Simulation summary

1. ZrPd2Al5, (100) surface slab, thickness ≈ 10 Å, indices referred to the ordered cell, Cd substituted for the outermost Al: DFT-HSE06 calculated band gap 0.00 eV
2. Pt4Pd5Zn4 (110) surface (I4/m, No. 87), slab thickness = 13.7 Å: DFT-HSE06 calculated band gap 0.00 eV
3. CaRhSb2 (100) surface (P4/nmm, No. 129), slab thickness = 10.8 Å: HSE12 calculated band gap 0.00 eV
4. BaZrIr (P4/nmm), (100) surface, 11.7 Å film: DFT-HSE06 calculated band gap 0.00 eV
5. molybdenum(IV) telluride (MoTe2) (P-6m2, No. 187): TASK calculated band gap 1.07 eV; vs measured: MoTe2 (2H): band gap 1.0 eV (indirect)
6. Mg3SSe2 (Cc), (010) surface, 6.2 Å film: DFT (LDA) calculated band gap 2.54 eV
7. La6RhSn2 (P-62m): SOGGA calculated band gap 0.00 eV
8. Ti3TaIn2 (P-3m1): DFT-HSE06 calculated band gap 0.00 eV
9. PbCdSn2Te4 (010) surface (C2/m, No. 12), slab thickness = 8.8 Å: DFT-HSE06 calculated band gap 0.90 eV
10. Cu2Al (001) surface (I4_1/amd, No. 141), slab thickness = 22.2 Å: DFT-HSE06 calculated band gap 0.00 eV
11. Mg3Y3PdCu2 (10-10) surface (P-62m, No. 189), slab thickness = 19.2 Å: v2-sregTM calculated band gap 0.00 eV
12. TaIr5 (Cmmm, No. 65): r²SCAN+SOC calculated band gap 0.00 eV
13. YbFe2Ge2 (100) surface (I4/mmm, No. 139), slab thickness = 3.9 Å: DFT-r2SCAN (remark: 4f levels left out) calculated band gap 0.00 eV; vs measured: bulk YbFe2Ge2 (I4/mmm): band gap 0 eV (a metal, no gap)
14. Hf2ZrC2N (11-20) surface (P3m1, No. 156), slab thickness = 6.5 Å: DFT-r2SCAN calculated band gap 0.00 eV
15. DyNi2P2 (I4/mmm, No. 139): PBEsol+DMFT (remark: 4f levels left out) calculated band gap 0.00 eV
16. ZrNbSe4 (P2/m, No. 10): HISS+SOC calculated band gap 0.00 eV
17. CuInSn2 (P4/mmm, No. 123): HSEsol calculated band gap 0.00 eV
18. Sc2O, (101) surface slab, thickness ≈ 12 Å: DFT-HSE06 calculated band gap 0.00 eV
19. FeTi2Si2 (C2/m): PBEsol+DMFT calculated band gap 0.00 eV
20. RhAgTe4 (100) surface (P2/m, No. 10), slab thickness = 10.2 Å: DFT-HSE06 calculated band gap 0.00 eV
21. ScPt5As (P4/mmm, No. 123): HSEsol calculated band gap 0.00 eV
22. Na4Al2Sc2Te5Se3 (Cm, No. 8): DFT-HSE06 calculated band gap 0.76 eV
23. Pt3S4Te2 (110) surface (C2/m, No. 12), slab thickness = 11.3 Å: DFT-r2SCAN calculated band gap 0.00 eV
24. VCu2 (10-10) surface (P6/mmm, No. 191), slab thickness = 14.3 Å: WC calculated band gap 0.00 eV
25. La3Ga2Ge4, (001) film, about 8 Å thick (on the ordered crystal's own axes), with Zn for the outermost Ga: HISS+SOC calculated band gap 0.00 eV
26. InAlN2 (Pna21), (010) surface, 6.6 Å film: DFT-HSE06 calculated band gap 2.44 eV; vs measured: Al0.5In0.5N (alloy, wurtzite, P63mc): optical gap 2.56 eV (film, sputtered on sapphire, degenerate n-type 10^20-10^21 cm-3, Burstein-Moss shifted)
27. Ti2GaSi2 (C2/m, No. 12): BEEF-vdW calculated band gap 0.00 eV
28. TiGeO4, (100) film, about 9 Å thick (on the ordered crystal's own axes): HSE12s+SOC calculated band gap 4.50 eV
29. scrutinyite (plumbic oxide): PBEsol+D3(BJ) calculated band gap 0.00 eV; vs measured: PbO2 (β, P42/mnm): optical gap 1.7 eV
30. YPdGa (001) surface (Pnma, No. 62), slab thickness = 11.3 Å: r²SCAN+SOC calculated band gap 0.00 eV
31. BaPdNiZn (11-20) surface (R3m, No. 160), slab thickness = 8.6 Å: DFT-HSE06 calculated band gap 0.00 eV
32. In2Ga2BAs5 (I-4m2), (100) surface, 5.9 Å film: r²SCAN+D3(BJ) calculated band gap 0.00 eV